Calculated properties

tetragonal InO (I4/mmm) | GW (G₀W₀@PBEsol) | calculated band gap 1.40 eV
trigonal Ga5InN6 (P3m1) | HSE | calculated band gap 1.99 eV
orthorhombic GaInAs2 (Pmm2) | GGA-PBEsol | calculated band gap 0.00 eV [measured: Ga0.5In0.5As (alloy, F-43m): band gap 0.72 eV (polycrystal, 300 K, direct, n = 5e16 to 2.5e18 cm-3, photoconductivity)]
monoclinic Fe2P2O7 (C2/m) | r2SCANh (remark: doubtful: the run may have ended in a false, metastable or unconverged electronic or spin state) | calculated band gap 0.91 eV
rhombohedral Ge3InGaTe6 (R3m), in the unit cell of Ge3BiGaTe6 | r2SCAN+rVV10 | calculated band gap 0.00 eV
GeF4 (I-43m), at 6 GPa | PBEsol0 | calculated band gap 8.26 eV
monoclinic RuLa2LiO6 (C2/m) | HSEsol (remark: not the ground state) | calculated band gap 2.08 eV
G-phase Al12Mn | r²SCAN | calculated band gap 0.00 eV
CaInSnH (P3m1) | HISS | calculated band gap 0.75 eV
ZnSb2S (R3m) | HSE06+D3(BJ) | calculated band gap 0.77 eV
antifluorite Li2O | HSE | calculated band gap 6.66 eV [measured: band gap 8.0 eV]
B1 ZnO, +0.75% uniaxial deformation along [001] | GW (G₀W₀@HSE06) (remark: doubtful: the differences between the cells may be largely numerical noise or rounding) | calculated band gap 3.13 eV [measured: unstrained ZnO (phase not stated): band gap 3.2 eV (probably optical gap)]
scheelite-type VScO4 | TASK | calculated band gap 3.10 eV [measured: VScO4 (I41/amd): optical gap 3.49 eV (77 K, lowest band of the luminescence excitation spectrum)]
monoclinic Sn2TiZrS2Se6 (Cm) | HSE06+D3(BJ) | calculated band gap 0.93 eV
orthorhombic In3Ni3Rh3ScY2 (Imm2), (010) in-plane biaxial strain of +1% | r²SCAN | calculated band gap 0.00 eV
orthorhombic MgBaSe2 (Cmcm), in the unit cell of BaMgS2 | DD-RSH-CAM | calculated band gap 3.03 eV